Tl$_{2}$CdO$_{2}$ (thallium cadmium oxide) [P$\bar{3}$m1] by hybrid DFT (HSE06) -> volume 19.4 Å³/atom
Bi3SnO7 [P1], no spin by r²SCAN+rVV10 -> volume 14.7 Å³/atom
RaBaSn2O6 [Fm-3m] by DFT (r2SCAN) -> volume 14.4 Å³/atom
SmO(OH) [R3m] by DFT (r2SCAN) -> volume 13.9 Å³/atom
Na2GeSe3 [Cmc21] by r²SCAN+rVV10 -> volume 28.3 Å³/atom
Fe$_{3}$GeTe$_{2}$ [P6$_{3}$/mmc] by DFT (PBE) -> volume 20.3 Å³/atom
Sc3Mg [P63/mmc] by DFT (r2SCAN) -> volume 24.3 Å³/atom
Li$_{3}$MgZn$_{2}$Sb$_{3}$ (lithium magnesium zinc antimonide) [Imm2] by hybrid DFT (HSE06) -> volume 22.4 Å³/atom
intermetallic Mg$_{6}$AuGa$_{2}$ [P$\bar{6}$] by DFT (r2SCAN) -> volume 19.5 Å³/atom
ZnF$_{3}$ (zinc fluoride) [R$\bar{3}$c] by DFT (r2SCAN) -> volume 11.9 Å³/atom
intermetallic Sr$_{7}$Au$_{3}$ [P6$_{3}$mc] by DFT (r2SCAN) -> volume 38.5 Å³/atom [measured: volume 38.00 Å³/atom (diffraction)]
Cs$_{2}$PdSe$_{2}$ (cesium palladium selenide) [Immm] by DFT (PBEsol) -> volume 31.1 Å³/atom
Li$_{2}$CaAs$_{2}$ (lithium calcium arsenide) [I4/mmm] by DFT (r2SCAN) -> volume 19.1 Å³/atom
InPS4 [I-4] by r²SCAN+rVV10 -> volume 24.1 Å³/atom [measured: volume 23.87 Å³/atom (diffraction)]
OsB (osmium boride) [I4$_{1}$md] by DFT (r2SCAN) -> volume 10.4 Å³/atom
intermetallic Sr$_{2}$Pt$_{2}$Cd [Immm] by DFT (r2SCAN) -> volume 24.9 Å³/atom [measured: volume 24.86 Å³/atom (293 K, diffraction)]
La$_{3}$P$_{2}$I [Immm] by r²SCAN+rVV10 -> volume 29.4 Å³/atom
intermetallic Ti$_{2}$W$_{3}$Tc [P4/mmm] by DFT (PBEsol) -> volume 15.2 Å³/atom
TiH (titanium hydride) [Fm$\bar{3}$m] by DFT (PBEsol) -> volume 8.9 Å³/atom
YMoSbO$_{6}$ [Pca2$_{1}$] by DFT (PBEsol) -> volume 13.4 Å³/atom
intermetallic Ca$_{2}$PtPb [P4/mmm] by DFT-LDA -> volume 23.4 Å³/atom
AgInTeS [I2$_{1}$2$_{1}$2$_{1}$] by r²SCAN+rVV10 -> volume 28.4 Å³/atom
Cd2IBr [P3m1] by DFT (r2SCAN) -> volume 35.8 Å³/atom
La$_{4}$BiO$_{4}$(SO$_{4}$)(OH)S$_{2}$ [P2$_{1}$/c] by DFT (r2SCAN) -> volume 16.4 Å³/atom
low-temperature orthorhombic NaCN [Pmmn] by hybrid DFT (HSE06) -> volume 16.2 Å³/atom
cuprostibite (Cu$_{2}$Sb) by DFT (r2SCAN) -> volume 16.1 Å³/atom [measured: volume 16.28 Å³/atom (diffraction)]
Hf2TiSb [I-4] by DFT (r2SCAN) -> volume 21.1 Å³/atom
LiGeSb [F-43m] by DFT (r2SCAN) -> volume 20.8 Å³/atom
intermetallic Li$_{2}$PbBi [I4/mmm], spin polarization neglected by r²SCAN+rVV10 -> volume 23.1 Å³/atom
NaAlTe$_{2}$ (sodium aluminum telluride) [I4/mcm] by DFT (r2SCAN) -> volume 29.4 Å³/atom
SrLaPd$_{2}$H$_{4}$ (strontium lanthanum palladium hydride) [P4/mmm] by DFT (r2SCAN) -> volume 13.8 Å³/atom
AuI$_{2}$Br [P4$_{1}$2$_{1}$2] by r²SCAN+rVV10 -> volume 33.8 Å³/atom